First-principles data

Calculations on SrNi₂V₂O₈·2H₂O (C2/m, No. 12) with DFT-HSE06 yield a calculated band gap of 4.26 eV.

Calculations on Sr₂Pb₂HoCu₃O₈ (P4/mmm, No. 123) with DFT-HSE06 (remark: 4f levels left out) yield a calculated band gap of 2.21 eV.

Calculations on double perovskite Y₂NiMnO₆ with DFT-HSE06 yield a calculated band gap of 3.06 eV. Experimentally, Y2NiMnO6 (P21/c) has an optical gap of 1.68 eV (assuming direct allowed transitions, at an unstated temperature, from a Tauc plot of absorption, on a polycrystal with some impurity phases).

With r2SCAN+U, we obtain for alluaudite-type AgMn₃(H₂AsO₄)(AsO₄)₂ a calculated band gap of 1.92 eV.

With DFT-HSE06, we obtain for Y₂NiSb₂ (P6₃/mmc, No. 194) a calculated band gap of 0.00 eV.

With DFT-r2SCAN, we obtain for Ti₃Nb₃Ge₂Si (P6̄2m, No. 189) a calculated band gap of 0.00 eV.

Calculations on TlLuGeS3 (P21/m) with DFT-HSE06 yield a calculated band gap of 1.58 eV.

With GW (G0W0@r2SCAN), we obtain for PbTi₃O₇ (P2₁/m, No. 11) a calculated band gap of 3.70 eV.

With DFT-HSE06, we obtain for Na₂CaZn₂Se₄ (C2/m, No. 12) a calculated band gap of 2.59 eV.

With DFT-HSE06, we obtain for Ba₄PdBi₂Sb₂ (C2/m, No. 12) a calculated band gap of 0.46 eV.

With DFT-r2SCAN, we obtain for RuRhP (F4̄3m, No. 216) a calculated band gap of 0.00 eV.

Calculations on Fr₃Sn₂Br₇ (I4/mmm, No. 139) with r2SCAN+rVV10 yield a calculated band gap of 1.03 eV.

With DFT-HSE06, we obtain for RbAsBrF3 (P-1) a calculated band gap of 5.18 eV.

With DFT-r2SCAN, we obtain for Rb₃Sr(PO₄)₂ (C2/m, No. 12) a calculated band gap of 0.56 eV.

With DFT-HSE06, we obtain for KZn(BH₄)Cl₂ (P2₁/m, No. 11) a calculated band gap of 6.48 eV.

Calculations on Ba2MgAu7 (P-4m2) with DFT-r2SCAN yield a calculated band gap of 0.00 eV.

Calculations on PaON (F4̄3m, No. 216) with DFT-HSE06 yield a calculated band gap of 3.45 eV.

Calculations on AgPd₅Se₈ (F4̄3m, No. 216) with DFT-r2SCAN yield a calculated band gap of 0.00 eV.

With DFT-HSE06, we obtain for La4RhO7 (C2/m) a calculated band gap of 0.74 eV.

Calculations on Tl₅AsS₄ (C2/m, No. 12) with DFT-HSE06 yield a calculated band gap of 0.61 eV.

Calculations on NiCu4Zn4 (I4/mmm) with DFT-r2SCAN yield a calculated band gap of 0.00 eV.

With DFT-HSE06, we obtain for Cu₂NiIrO₆ (R3, No. 146) a calculated band gap of 0.71 eV.

With r2SCAN+rVV10, we obtain for LiAgCaBr4 (Imma) a calculated band gap of 3.46 eV.

With DFT-HSE06, we obtain for Na₂CS₃ (C2/c, No. 15) a calculated band gap of 2.21 eV.